Simulation summary

RPBE on rescaled PBEsol geometries gives the (132) face of Ir [Fm-3m] (vicinal to (111), no surface reconstruction) (remark: not checked against measurements) an electron work function of 4.92 eV. Measurements on Ir (fcc, Fm-3m) find a work function of 5.27 eV.
optB88-vdW//rev-vdW-DF2 gives the (10-10) surface of Pd2Si [P-62m] (outer planes as cut: Pd/Pd2Si/Pd/Si at depths of 0.0/1.5/3.0/3.4 Å) (remark: not checked against measurements) an electron work function of 4.63 eV. Experimentally, Pd2Si (P-62m) has a work function of 5.1 eV (approximate mid-value of reported values).
r2SCAN+rVV10//rev-vdW-DF2 gives the (001) face of NiSi [Pnma] (outer planes as cut: Ni/Si/Si/Ni at depths of 0.0/0.6/1.5/2.1 Å, axes: 5.2 × 3.4 × 5.6 Å) (remark: not checked against measurements) an electron work function of 4.44 eV. As measured, NiSi (Pnma) has a work function of 4.84 eV.
r2SCAN+rVV10 on rescaled PBEsol geometries gives the (210) face of AlRu [Pm-3m] (unreconstructed vicinal with (110) terraces, minimum-energy edge termination in PBEsol with chemical potentials halfway between their limits, least coordinated site 8-coordinate Al, 0.5 extra Al per repeat compared with bulk and terraces) (remark: not checked against measurements) an electron work function of 4.38 eV.
RPBE//rev-vdW-DF2 gives the (110) surface of HfSi [Pnma] (outer planes as cut: Hf/Hf/Si/Si at depths of 0.0/0.5/0.9/1.2 Å, axes: 6.9 × 3.8 × 5.2 Å) (remark: not checked against measurements) an electron work function of 3.11 eV.
RPBE on rescaled PBEsol geometries predicts that the (3 2 -1) surface of MoSi2 (C11b structure, unreconstructed, vicinal to (110), second lowest-energy edge termination in PBEsol at midway chemical potentials, whose least coordinated atom is Si with 5 neighbours, with 1 more Si atom per period than the crystal and its terraces would have) (remark: not checked against measurements) has an electron work function of 4.56 eV.
DFT (PBEsol) gives Ti-substituted Ru(0001) with 25% Ti in the first atomic layer (remark: the added element's arrangement is assumed) an electron work function of 4.88 eV.
optB88-vdW//rev-vdW-DF2 predicts that the (311) face of CoSi2 [Fm-3m] (outer planes as cut: Si/Co/Si/Si at depths of 0.0/0.4/0.8/1.6 Å) (remark: not checked against measurements) has an electron work function of 5.08 eV. As measured, CoSi2 (Fm-3m) has a work function of 4.4 eV.
optB88-vdW//rev-vdW-DF2 predicts that the (100) face of Mo3Si [Pm-3n] (outer planes as cut: Mo/Mo2Si/Mo/Mo2Si at depths of 0.0/1.2/2.4/3.7 Å) (remark: not checked against measurements) has an electron work function of 4.25 eV.
RPBE predicts that Cu-substituted Ta(110) with 25% Cu in the first atomic layer (remark: the added element's arrangement is assumed) has an electron work function of 4.19 eV.
r2SCAN+rVV10//rev-vdW-DF2 predicts that the (110) face of AlMo3 [Pm-3n] (outer planes as cut: Mo2/Al2/Mo2/Mo2 at depths of 0.0/0.9/1.8/2.6 Å) (remark: not checked against measurements) has an electron work function of 3.95 eV.
RPBE//rev-vdW-DF2 gives the (110) surface of CoSi [P213] (outer planes as cut: Co/CoSi/Si/Si at depths of 0.0/0.7/1.2/1.6 Å) (remark: not checked against measurements) an electron work function of 4.34 eV. When CoSi (P213) is measured, the work function is 4.87 eV (polycrystal).
RPBE on rescaled PBEsol geometries gives the (4 4 -1) facet of AlNi [Pm-3m] (unreconstructed vicinal with (110) terraces, minimum-energy edge termination in PBEsol with chemical potentials halfway between their limits, least coordinated site 7-coordinate Al, 0.5 extra Al per repeat compared with bulk and terraces) (remark: not checked against measurements) an electron work function of 4.49 eV.
r2SCAN+rVV10//rev-vdW-DF2 predicts that the (100) face of IrSi [Pnma] (outer planes as cut: Si/Ir2/Si/Si at depths of 0.0/1.0/2.0/2.8 Å, axes: 5.6 × 3.3 × 6.3 Å) (remark: not checked against measurements) has an electron work function of 5.06 eV. In the lab, IrSi (Pnma) shows a work function of 5.08 eV (photoemission in UHV).
RPBE on rescaled PBEsol geometries predicts that the (112) face of Cu [Fm-3m] (vicinal to (111), no surface reconstruction) (remark: not checked against measurements) has an electron work function of 4.33 eV. Measurements on it find a work function of 4.53 eV (fcc, (112) face).
r2SCAN+rVV10//rev-vdW-DF2 predicts that the (10-11) face of Al5W [P6322] (outer planes as cut: Al/W/Al/W at depths of 0.0/0.3/0.6/0.9 Å) (remark: not checked against measurements) has an electron work function of 4.37 eV.